Simulation summary

With r2SCAN-L, we obtain for Li2MgY3S6 (space group C2/m) (remark: doubtful: the cell isn't fully relaxed) an enthalpy of formation of -1.99 eV per atom.
With r2SCAN-L, we obtain for Mn2CoGe (space group F-43m) (remark: doubtful) an enthalpy of formation of -0.16 eV per atom.
With MACE-MPA-0 (machine-learned potential), we obtain for Ti3V3C4 (space group P3m1) an enthalpy of formation of -0.50 eV per atom.
Calculations on Ni8Bi2P (space group Immm) with PET-OMat-S (machine-learned potential) yield an enthalpy of formation of -0.05 eV per atom.
With rev-vdW-DF2, we obtain for 1T-tantalum disulfide an enthalpy of formation of -1.19 eV per atom. As measured, TaS2 (P63/mmc) has a formation enthalpy of -354 kJ/mol (powder, Kubaschewski's thermochemical tables).
Calculations on FeAu2In2 (space group P-3m1) with DFT-PBEsol yield an enthalpy of formation of 0.07 eV per atom.
Calculations on Ca2ScAsO6 (space group Fm-3m) with DFT-PBEsol yield an enthalpy of formation of -2.68 eV per atom.
With SevenNet-l3i5 (machine-learned potential), we obtain for Mn2CoFe3 (space group Cmmm) an enthalpy of formation of -0.04 eV per atom.